TiMoSn (110) (space group I4/mmm, #139), 4.4 Å thick layer | r2SCAN meta-GGA | work function Φ 4.2 eV
Rb2KAu3Bi2 (space group R-3m), neutral Rb-on-K antisite, 32-atom cell | r2SCAN meta-GGA | average outward relaxation of the first-neighbor shell around the defect 0.012 Å | max. displacement of host atoms 0.033 Å
Ta5Fe (110) (space group P4/mmm, #123), 6.7 Å thick layer | EAM (force field) | E_surf 2.1 J/m^2
Sr2Pt3AgAl4 (space group P-4m2, #115), neutral Al-site vacancy (site 2 of 3), periodic cell with 30 atoms | HSE06 hybrid DFT | mean density of states in a window of roughly ±0.4 eV centred on EF 0.421 states/eV per atom
ZrNi3Ge2 (space group P63/mmc, #194), neutral Zr-site vacancy, periodic cell with 36 atoms | DFT (PBEsol) | mean density of states in a window of roughly ±0.4 eV centred on EF 0.620 states/eV per atom
Ru2CuAl3 (space group Cmmm) | HSE06 hybrid DFT | theoretical bandgap energy 0.0 eV
ScHfCuGa (space group F-43m, #216), neutral Hf-site vacancy, 32-atom supercell, referenced to the pure elements | PET-OMat-S (machine-learned potential) | E_form 1.4 eV
HgZn2S2Te (space group P3m1, #156), neutral Hg-site vacancy, periodic cell with 24 atoms | EV93 | theoretical largest gap near EF 1.153 eV | theoretical energy gap between occupied and unoccupied states 0.000 eV
Nb6RhAu (space group Pm-3, #200), Hf substituting for Nb, on 1 of 24 sublattice sites | optB88-vdW | mean density of states in a window of roughly ±0.4 eV centred on EF 1.007 states/eV per atom
Ga2NP (space group P1, #1), Se substituting for P (site 2 of 2), on 1 of 8 sublattice sites | HSE06 hybrid DFT | theoretical largest gap near EF 1.057 eV | theoretical energy gap between occupied and unoccupied states 0.000 eV
Au6Cu5 (space group Immm, #71) | EAM (force field) | polycrystalline shear modulus in the Voigt-Reuss-Hill approximation 25.61 GPa | E_VRH 72.12 GPa | ν_VRH 0.408 | aggregate compressional wave velocity VP 3.300 km s⁻¹ | transverse sound velocity vt of the polycrystalline aggregate 1.300 km s⁻¹ | Debye temperature from elastic constants 178.1 K
MoSi2-type Au2Al, Ga substituting for Al, on 1 of 16 sublattice sites | r2SCAN meta-GGA | substitution energy 0.8 eV
Zr3Nb2Ge3 (space group P63/mcm, #193), neutral Ge-site vacancy, periodic cell with 32 atoms | HSE06 hybrid DFT | mean density of states in a window of roughly ±0.4 eV centred on EF 0.465 states/eV per atom
BaAg2GeS4 (001) (space group I222, #23), 11.9 Å thick layer | HSE06 hybrid DFT | mean nearest-neighbour distance 2.427 Å | distance between the top and bottom atomic planes of the slab 10.79 Å | closest atom–atom distance 2.217 Å
Co3C2Se2O10 (space group C2/m, #12), neutral Co-site vacancy (site 2 of 2), periodic cell with 34 atoms | TM (remark: doubtful: the moment doesn't fit the electron count, so bands are partly filled on this k-mesh) | net spin magnetization integrated over the cell 13.44 μ_B | largest local spin magnetic moment μ_spin 2.616 μ_B
Cu3Au-type PdCu3, Hf substituting for Pd, on 1 of 8 sublattice sites | r2SCAN meta-GGA | a 3.692 Å | mean distance between the dopant and its 12 nearest neighbours 2.648 Å | ΔV_atom/V_atom 1.667 %
CuAgAl2S2Te2 (space group P1) | DFT (PBEsol) | bulk modulus K 65 GPa
Pb3Sn2HgTe6 (space group Pm, #6), As substituting for Te (next to 5 Pb and 1 Sn), on 1 of 12 sublattice sites | r²SCAN+SOC (remark: doubtful: it includes the strain energy of another functional's geometry) | substitution energy 0.9 eV
Ca3Ag3As2Sb (space group P31m), neutral Ca vacancy, 27-atom cell | r2SCAN meta-GGA | average outward relaxation of the first-neighbor shell around the defect -0.049 Å | max. displacement of host atoms 0.301 Å
Pd7Cu4In (001) (space group P-1, #2), 13.2 Å thick layer | r2SCAN meta-GGA | mean density of states in a window of roughly ±0.2 eV centred on EF 0.407 states/eV per atom
TiW3 (space group Immm), (010) surface, 8.9 Å film | DFT-LDA (remark: doubtful: it includes the strain energy of another functional's geometry) | E_surf 3.3 J/m^2
ordered Mg0.5Zn0.5O (space group Pmm2, #25) | HSE06 hybrid DFT | theoretical largest gap near EF 3.419 eV | theoretical energy gap between occupied and unoccupied states 3.419 eV; vs experiment: Mg0.5Zn0.5O (alloy, P63mc): band gap 4.5 eV (film)
YCd2SbO6 (space group R3, #146), neutral Sb-site vacancy, 40-atom supercell, referenced to the pure elements | DFT (PBEsol) | E_form 13.6 eV
famatinite Cu3SbS4 (space group I-42m), In substituting for Cu (site 2 of 2), 1 in 12 | SOGGA | mean density of states in a window of roughly ±0.4 eV centred on EF 0.364 states/eV per atom
K2H2MnOF5 (space group P21/m, #11), neutral Mn self-interstitial, periodic cell with 44 atoms | revPBE0 (remark: not the ground state; doubtful: the result may owe much to the strain of another method's geometry) | theoretical largest gap near EF 2.209 eV | theoretical energy gap between occupied and unoccupied states 0.939 eV
ordered Ge0.75Si0.25 (space group Pmm2, #25) | GW (G0W0 from r²SCAN) | theoretical bandgap energy 0.6 eV
Mg2ScSn (space group P4/mmm, #123), In substituting for Sn, on 1 of 8 sublattice sites | DFT (PBEsol) | substitution energy 0.4 eV
Ga7As5Sb2 (space group P1, #1), neutral Sb-site vacancy (site 2 of 2), 28-atom supercell, referenced to the pure elements | AM05 (remark: doubtful: it includes the strain energy of another functional's geometry) | E_form 2.6 eV
K5HBr4 (space group I4/mmm), Cs substituting for K (next to 6 Br), 1 in 15 | DFT (PBEsol) (remark: doubtful: it relaxed to a cell whose proportions differ from the given one's by over 8%) | substitution energy 0.2 eV
HfPt2S2Se4 (space group P3m1, #156) | HSE06+D3(BJ) | theoretical largest gap near EF 0.706 eV | theoretical energy gap between occupied and unoccupied states 0.706 eV
Mn2SnS6 (space group C2/m, #12) | HISS | largest local spin magnetic moment μ_spin 3.621 μ_B
ordered Ca2AgIn0.5Ga0.5 (11-20) (space group R-3m, #166), 5.2 Å thick layer | DFT (PBEsol) (remark: doubtful) | mean density of states in a window of roughly ±0.2 eV centred on EF 0.714 states/eV per atom